DFT results

[HSE06+SOC] AgCd2GaTe4 in I-42m: undoped Seebeck coefficient at 600 K in the density-of-states scattering model = -989 μV/K, undoped Seebeck coefficient at 900 K in the density-of-states scattering model = -660 μV/K
[HSE06+SOC] ZnCd3Se4 in P-43m, No. 215, p-type conduction: peak thermoelectric power factor per relaxation time at 300 K = 6.9 ×10¹⁰ W/(m K² s), peak thermoelectric power factor per relaxation time at 600 K = 24 ×10¹⁰ W/(m K² s), peak thermoelectric power factor per relaxation time at 900 K = 50 ×10¹⁰ W/(m K² s)
[r²SCAN] BeHg3S4 in I-42m, No. 121: electron polaron coupling constant α = 0.634, polaronic binding energy of a conduction electron = 15 meV, electron effective mass including polaronic renormalisation = 0.12 m0, valence-band Fröhlich constant = 1.38, hole-polaron binding energy Eb = 32 meV, m* (hole polaron) = 0.79 m0
[r2SCAN+U+rVV10] Rb2LiNiCl6 in P-3m1: mean vibrational frequency = 149 cm-1, Debye temperature from the first moment of the phonon density of states = 286 K, largest phonon band gap = 55 cm-1, zero-point energy = 27.7 meV/atom, specific heat capacity at constant volume cV (T = 298 K) = 0.526 J g⁻¹ K⁻¹
[r2SCAN+SOC] Ir3ScSi7 in R-3c, No. 167, conduction electrons (remark: The undoped crystal's own electrons and holes change the coefficient by 10 μV/K or more up to 10²⁰ per cm³ at 300 K, up to 10²¹ at 600 K and up to 10²¹ at 900 K, and the second set's often at heavier doping and lower temperature too. Those values hang on the overlap, and on giving electrons and holes the same relaxation time. HSE06 gives these bands no gap): Seebeck coefficient S at T = 300 K and doping concentration 1e+18 cm⁻³ = -41 μV/K, Seebeck coefficient S at T = 300 K and doping concentration 1e+19 cm⁻³ = -43 μV/K, Seebeck coefficient S at T = 300 K and doping concentration 1e+20 cm⁻³ = -52 μV/K, Seebeck coefficient S at T = 300 K and doping concentration 1e+21 cm⁻³ = -38 μV/K
[r²SCAN] double perovskite HoSr2SbO6: mean force-constant self-term for Sr = 105 N/m, mean force-constant self-term for Ho = 282 N/m, mean force-constant self-term for Sb = 596 N/m, mean force-constant self-term for O = 187 N/m
[r²SCAN] InLa2Ge2 in P4/mbm, No. 127: energy of the highest-frequency phonon mode = 27 meV
[r2SCAN+rVV10 and r2SCAN] TaAg3Se2S2 in Cmm2, No. 35: strongest IR peak position = 373 cm-1, highest infrared intensity among the vibrational modes = 161 km/mol, sum of infrared (IR) band intensities = 376 km/mol, frequency of the highest polar LO mode = 391 cm-1
[r²SCAN] RhPtCuS4 in Imma, No. 74: root-mean-square displacement of copper atoms along a at 298 K = 0.104 Å, rms vibrational amplitude of Cu in the b direction at 298 K = 0.091 Å, Cu c-axis RMS displacement at 298 K = 0.097 Å, root-mean-square displacement of platinum atoms along a at 298 K = 0.062 Å, rms vibrational amplitude of Pt in the b direction at 298 K = 0.057 Å, Pt c-axis RMS displacement at 298 K = 0.061 Å
[r²SCAN] tetragonal Ba2YCu3O6 in P4/mmm: volume per atom = 14.7 Å3/atom [lab value: volume = 14.75 Å³/atom (diffraction)]
[r²SCAN] LaSbO4 in C2/c, No. 15: frequency of the highest phonon mode = 734 cm-1, ωLO,max at Γ = 734 cm-1, mean vibrational frequency = 346 cm-1, Debye temperature from the first moment of the phonon density of states = 663 K, largest phonon band gap = 7 cm-1, zero-point energy = 64.3 meV/atom
[HSE06+SOC] KCaBe2B2O6F in P-31c, No. 163, p-type conduction: Seebeck coefficient S at T = 600 K and doping concentration 1e+18 cm⁻³ = 809 μV/K, Seebeck coefficient S at T = 600 K and doping concentration 1e+19 cm⁻³ = 610 μV/K, Seebeck coefficient S at T = 600 K and doping concentration 1e+20 cm⁻³ = 412 μV/K, Seebeck coefficient S at T = 600 K and doping concentration 1e+21 cm⁻³ = 213 μV/K
[r2SCAN+U and HSE06] RbVF4·2H2O in C2/c, No. 15: strongest IR peak position = 3234 cm-1, highest infrared intensity among the vibrational modes = 3620 km/mol, sum of infrared (IR) band intensities = 10636 km/mol, frequency of the highest polar LO mode = 3350 cm-1
[r²SCAN] double perovskite IrZnLa2O6: per-axis rms displacement of La atoms from equilibrium at 298 K = 0.078 Å, per-axis rms displacement of Zn atoms from equilibrium at 298 K = 0.076 Å, per-axis rms displacement of Ir atoms from equilibrium at 298 K = 0.057 Å, per-axis rms displacement of O atoms from equilibrium at 298 K = 0.088 Å
[r²SCAN] BaZn2(PO4)2 in P21/c: ion-clamped dielectric constant = 2.64, ionic dielectric constant = 4.38, refractive index n = 1.62, birefringence Δn = 0.018, sub-bandgap reflectance = 0.057, αel = 16.2 Å³ per formula unit
[r²SCAN] YAg2 in I4/mmm: ωp = 4.6 eV, vF,rms = 0.66 ×10⁶ m/s, logarithmic average phonon frequency ω_log = 11 meV, Allen–Dynes root-mean-square phonon frequency ω2 = 14 meV, Eliashberg function moment 2∫ω α²F(ω) dω = 36 meV², median phonon energy weighted by α²F(ω)/ω = 11 meV
[r2SCAN+rVV10] Th(NO3)2(OH)2·2H2O in C2/c, No. 15: per-axis rms displacement of Th atoms from equilibrium at 0 K = 0.031 Å, per-axis rms displacement of N atoms from equilibrium at 0 K = 0.057 Å, per-axis rms displacement of H atoms from equilibrium at 0 K = 0.144 Å, per-axis rms displacement of O atoms from equilibrium at 0 K = 0.070 Å
[r2SCAN+rVV10] AgRbTe in P6_3/mmc, No. 194: Rb c-axis RMS displacement at 298 K = 0.134 Å, u_rms of Rb perpendicular to c at 298 K = 0.149 Å, Ag c-axis RMS displacement at 298 K = 0.163 Å, u_rms of Ag perpendicular to c at 298 K = 0.128 Å, Te c-axis RMS displacement at 298 K = 0.162 Å, u_rms of Te perpendicular to c at 298 K = 0.109 Å
[r²SCAN] ScGdS3 in Pnma, No. 62, calculated at 300 K: median free path ℓ of the phonons that carry heat = 15 nm, thermal-conductivity-weighted median phonon group velocity = 2.2 km/s, median phonon lifetime (heat-carrying modes) = 7.3 ps
[r²SCAN] AlSc3O6 in Cmc2_1, No. 36: Sc phonon band center = 278 cm-1, Al phonon band center = 483 cm-1, O phonon band center = 456 cm-1
[r2SCAN+SOC] Nb8Cu2O21 in C2/m, No. 12, conduction electrons (remark: The undoped crystal's own electrons and holes change the coefficient by 10 μV/K or more up to 10¹⁹ per cm³ at 900 K, and the second set's often at heavier doping and lower temperature too. Those values hang on the gap, and on giving electrons and holes the same relaxation time. r2SCAN usually makes a gap too narrow. HSE06 gives these bands a gap of 2.09 eV): Seebeck coefficient S at T = 600 K and doping concentration 1e+18 cm⁻³ = -715 μV/K, Seebeck coefficient S at T = 600 K and doping concentration 1e+19 cm⁻³ = -519 μV/K, Seebeck coefficient S at T = 600 K and doping concentration 1e+20 cm⁻³ = -321 μV/K, Seebeck coefficient S at T = 600 K and doping concentration 1e+21 cm⁻³ = -125 μV/K
[r²SCAN] Sr3Li4Ge2N6 in C2/m, No. 12, calculated at 600 K: lattice thermal conductivity (kL) = 1.5 W/m-K, isotopically pure κph = 1.5 W/m-K, phonon thermal conductivity κph in grains of size 100 nm = 1.4 W/m-K, thermal diffusivity α (lattice only) = 0.50 mm²/s, constant-volume heat capacity = 2.98 MJ/(m³ K), anharmonic linewidth/frequency (heat-capacity-weighted, %) = 6.8
[r²SCAN] InP: hole Fröhlich polaron binding energy = 12 meV, Fröhlich polaron binding energy Ep (electron) = 5 meV
[HSE06+SOC] NaCaSiO3(OH) in P21, electrons: Seebeck coefficient S at T = 600 K and doping concentration 1e+18 cm⁻³ = -485 μV/K, Seebeck coefficient S at T = 600 K and doping concentration 1e+19 cm⁻³ = -290 μV/K, Seebeck coefficient S at T = 600 K and doping concentration 1e+20 cm⁻³ = -119 μV/K